We ran mBJ on Cu2ScAlSe4 (space group I-42m) (remark: doubtful) and found that its hole eff. mass (directional harmonic avg.) is 1.331 mₑ. We ran AM05 on Sr3SnS (space group Pm-3m) and found that its modulus of rigidity (Hill average) is 23.63 GPa, its modulus of elasticity (Hill average) is 57.33 GPa, its elastic modulus C11 is 86.13 GPa, its elastic modulus C12 is 6.90 GPa, its elastic modulus C44 is 16.49 GPa and its Poisson's ratio (Voigt–Reuss–Hill average) is 0.213. We ran GGA-PBEsol on BaSrH2Br4 (space group P1) (P1 order with 50% unlike pairs) and found that its E − E(Pm ordering) is 4.742 meV/atom. When PtAg (space group No. 59) is calculated with GGA-PBEsol, the lattice parameter a is 2.787 Å, the lattice constant b is 4.687 Å, the cell length c is 4.822 Å, the density ρ is 15.97 g/cc and the average nearest-neighbor distance is 2.742 Å. We ran GGA-PBEsol on cubic double perovskite Sr₂AlNbO₆ and found that its V/N is 11.7 Å³/atom. We ran GGA-PBEsol on Mn₃Co₂Ni₇ (space group No. 47) (at 8 GPa) and found that its V/N is 10.3 Å³/atom. We ran N12 on ZnSe (space group No. 160) and found that its computed minimum direct band gap is 1.453 eV. Experiment gives ZnSe (zincblende, F-43m) a band gap of 2.7 eV (298 K). We ran TASK on Al₂SeSCl₂ (space group No. 6) and found that its median photon energy of the optical transitions is 9.663 eV. We ran LDA on LaMnTiSi₂ (space group No. 119) (on the lattice of LaMnTiGe2) and found that its magnetization M is 0.25 μB/atom. We ran GGA-PBEsol on Cr₂O (space group No. 60) (on the lattice of Cr2N) and found that its computed E_gap is 0.00 eV. We ran MACE-MPA-0 (machine-learned potential) on LaBiFe₂O₆ (space group No. 31) and found that its modulus of rigidity (Hill average) is 62.92 GPa, its modulus of elasticity (Hill average) is 165.9 GPa, its maximum zone-centre phonon frequency ω_max of the modelled cell is 520.3 1/cm, its Poisson's ratio (Voigt–Reuss–Hill average) is 0.318, its longitudinal acoustic velocity (polycrystalline average) is 5.672 km/s and its polycrystalline transverse sound velocity is 2.928 km/s. We ran PET-OMat-S (machine-learned potential) on Ni₂Se₃ (space group No. 148) and found that its elastic modulus C44 is 30.00 GPa, its Poisson's ratio (Voigt–Reuss–Hill average) is 0.293, its longitudinal acoustic velocity (polycrystalline average) is 4.114 km/s, its polycrystalline transverse sound velocity is 2.225 km/s and its θ_D^el is 285.3 K. When CV₂ (space group No. 164) (-1% biaxial strain in the (11-20) plane) is calculated with GFN1-xTB (tight binding), the V/N is 10.7 Å³/atom. Measurements on unstrained CV2 (Pbcn) find a volume of 10.99 Å³/atom (diffraction). When CaGeAs₂O₈ (space group No. 12) is calculated with AM05, the average electron effective mass is 0.44 mₑ. We ran r²SCAN on Lu₃Co₂Zn (space group No. 123) (on the lattice of Y3Co2Zn) and found that its DOS within ~0.2 eV of E_F is 0.621 states/eV per atom, its spin polarisation near the Fermi level is 15.20 %, its modulus of rigidity (Hill average) is 40.26 GPa, its modulus of elasticity (Hill average) is 96.35 GPa, its elastic modulus C11 is 117.5 GPa and its elastic modulus C12 is 18.26 GPa. When Pb₂MgSn₂Te₅ (space group No. 166) is calculated with PET-OMat-S (machine-learned potential), the B_0 is 39 GPa. When CoNi₃Ge₂ (space group No. 99) (on the lattice of PtNi3Ge2) is calculated with LDA, the DOS within ~0.2 eV of E_F is 0.795 states/eV per atom, the spin polarisation near the Fermi level is -25.94 % and the maximum atom-resolved spin moment is 0.286 μ_B. When Mg₄Sc₅Ni (space group No. 123) (+2% uniaxial strain along [001]) is calculated with HSE, the V/N is 22.1 Å³/atom. We ran GGA-PBEsol on Ti₃Nb₂V₂N₇ (space group No. 160) (+2.25% biaxial strain in the (0001) plane, other dimensions held) and found that its DOS within ~0.4 eV of E_F is 0.613 states/eV per atom and its mean in-plane stress (negative in compression) is 14.50 GPa. When NpPt (space group Cmcm) (+3% biaxial strain in the (001) plane) is calculated with GGA-PBEsol (remark: without LO-TO splitting), the highest-frequency Γ mode without LO–TO splitting is 126 1/cm. When Ba₂LaTaO₆ (space group No. 148) is calculated with HSE, the V/N is 16.1 Å³/atom. We ran GGA-PBEsol on V₂Fe₂Co₃ (space group No. 160) and found that its V/N is 11.3 Å³/atom. When FeIr₄Si₂ (space group No. 166) is calculated with GGA-PBEsol, the E_f is -0.42 eV/atom. When NbAl₅ (space group No. 155) is calculated with MACE-MPA-0 (machine-learned potential), the modulus of rigidity (Hill average) is 70.84 GPa, the modulus of elasticity (Hill average) is 180.1 GPa, the elastic modulus C11 is 202.9 GPa, the elastic modulus C12 is 92.60 GPa, the elastic modulus C13 is 75.96 GPa and the elastic modulus C33 is 295.3 GPa.